Pd5Au (space group Cmmm) was studied in mBEEF, where its electronic density of states near the Fermi level (within about 0.2 eV) equals 1.647 states/eV per atom.

Within r²SCAN, Pb2AlTaO6 (space group P4/mmm) (P4/mmm order with 33% unlike pairs) is found to have a mean atomic volume of 12.2 A^3/atom.

TiMnAg6 (space group P4/mmm) (on the lattice of TiMnPd6) was studied in r²SCAN, where its net magnetic moment μ equals 0.80 μB per atom.

Ta2Co6B (space group Fm-3m) (spins ferromagnetic) was studied in r²SCAN, where its electronic density of states near the Fermi level (within about 0.2 eV) equals 0.426 states/eV per atom, its DOS spin polarization near E_F equals -86.81 % and its largest atomic spin magnetic moment equals 0.277 Bohr magnetons.

Within HSE06+D3, C5H10N10O2 (space group P-1) (at 0.5 GPa) is found to have a cell parameter a of 7.141 angstrom, a unit cell dimension b of 7.809 angstrom, a unit-cell edge length c of 10.13 angstrom, a density of 1.493 g/cm^3, an average nearest-neighbour interatomic distance of 1.129 angstrom and a shortest H–X distance (X in the first shell) of 1.030 angstrom. Measurements on C5H10N10O2 (P-1) find a = 7.296, b = 7.97, c = 10.126 Å (single crystal, 100 K, single-crystal X-ray diffraction, on the paper's own axes).

CdGeI4 (space group C2/m) was studied in DD-PBE0, where its theoretical energy band gap equals 2.73 eV.

Within GFN1-xTB (tight binding), TaW6 (space group C2/m) is found to have a modulus of rigidity (Hill average) of 153.3 GPa, a Hill-averaged Young's modulus of 394.6 GPa, a Poisson's ratio (Voigt–Reuss–Hill average) of 0.287, a longitudinal sound speed in the polycrystalline material of 5.315 km/s, a transverse elastic wave velocity in the polycrystal of 2.903 km/s and a Debye characteristic temperature from elastic data of 376.7 K.

ordered Ta0.5Nb0.5Au4 (space group P4/m) was studied in r²SCAN, where its mean atomic volume equals 17.4 A^3/atom.

In2AlN2As (space group P3m1) was studied in r²SCAN, where its mean atomic volume equals 17.5 A^3/atom.

Within LDA, HfZrNi2Au2Al2 (space group P3m1) is found to have a formation energy per atom of -0.65 eV/atom.

BeHgGe2As4 (space group I-42m) was studied in PET-MAD-S 1.6 (machine-learned potential), where its elastic tensor component C44 equals 48.95 GPa, its Poisson's ratio (Voigt–Reuss–Hill average) equals 0.262, its longitudinal sound speed in the polycrystalline material equals 4.386 km/s, its transverse elastic wave velocity in the polycrystal equals 2.491 km/s and its Debye characteristic temperature from elastic data equals 292.1 K.

WCo3 (space group P-6m2) was studied in PBEsol, where its mean atomic volume equals 12.0 A^3/atom. When WCo3 (P63/mmc) is measured, the volume is 11.69 Å³/atom (diffraction).